When AuCu3-type ScIn3 in Pm-3m is calculated with PET-OMAD-S (machine-learned potential), the volume is 22 Å³ per atom. In experiments on it, the volume is 22.18 Å³/atom (diffraction). When InGaBP3 in Imm2 is calculated with DFT-LDA, the volume is 18 Å³ per atom. When tetragonal OsSe2 in P42/mnm, tetragonal is calculated with DFT (PBEsol), the volume is 20 Å³ per atom. Experiment gives OsSe2 (Pa-3) a volume of 17.52 Å³/atom (diffraction). When rock-salt MgSe in Fm-3m is calculated with PBEsol+D3, the volume is 20 Å³ per atom.